We ran r2SCAN+D3 on the rhenium phosphide Re₂P [Pnma] and found that its isotropic shear modulus is 203 GPa, its orientation-averaged Young's modulus is 505 GPa, its polycrystalline Poisson's ratio ν is 0.242, its single-crystal elastic constant C11 is 693 GPa, its single-crystal elastic constant C12 is 220 GPa and its single-crystal elastic constant C13 is 209 GPa.
In experiments on FeGa3 (P42/mnm), the formation enthalpy is -99.2 kJ/mol, or -0.257 eV/atom (powder, 298 K, direct synthesis calorimetry). When FeGa3 [P42/mnm] is calculated with BLYP, the E_form is -0.2 eV/atom.
Measurements on KI (Fm-3m) find a formation enthalpy of -327.9 kJ/mol (compiled standard enthalpy). We ran BEEF-vdW on rock-salt KI and found that its E_form is -1.6 eV/atom.
Experiment gives SrNa2GeS4 (R3c) a volume of 23.15 Å³/atom (296 K, diffraction). We ran BEEF-vdW on SrNa₂GeS₄ [R3c] and found that its atomic volume is 24 Å3/atom.
When SrClF (P4/nmm) is measured, a = 4.126, c = 6.958 Å. We ran vdW-DF3-opt2 on matlockite-type SrClF [P4/nmm] and found that its a is 4.100 Å and its lattice parameter c is 6.940 Å.
When Ni5La (P6/mmm) is measured, the volume is 14.42 Å³/atom (diffraction). When CaCu5-type Ni₅La [P6/mmm] is calculated with MS2, the atomic volume is 14 Å3/atom.
Experiment gives YbS (Fm-3m) a zone-centre TO phonon of 203 cm⁻¹ (77 K, IR). We ran BLYP on rock-salt YbS [Fm-3m] (remark: without LO-TO splitting) and found that its highest optical phonon frequency at Γ is 184 cm⁻¹.
When delta-Y₂S₃ [P2₁/m] is calculated with r2SCAN+rVV10, the a is 10.172 Å, the lattice parameter b is 4.014 Å, the lattice parameter c is 17.570 Å and the angle between the a and c axes is 98.66 degrees.
In the lab, CsGeB3O7 (Pna21) shows a = 9.542, b = 9.823, c = 7.009 Å (293 K, diffraction, on the paper's own axes). When CsGeB₃O₇ [Pna2₁] is calculated with HSE06+D3, the a is 9.522 Å, the lattice parameter b is 9.724 Å and the lattice parameter c is 6.993 Å.
Measurements on RbTbSe2 (R-3m) find a = 4.22, c = 23.631 Å (153 K, X-ray diffraction). When RbTbSe2 [R-3m] is calculated with revTPSS, the a is 4.222 Å and the lattice parameter c is 23.934 Å.
When Zn2MoO4(TeO3) [P21] is calculated with PBE, the calculated smallest direct band-gap energy Eg,dir is 3.37 eV.
When SbSI (phase not stated) is measured, the refractive index is 3.2 (middle principal value). When paraelectric SbSI (structure relaxed with r2SCAN+rVV10) is calculated with r2SCAN+rVV10 with independent particles and HSE06's gap, at long wavelengths, the n is 3.08 and the birefringence is 0.627.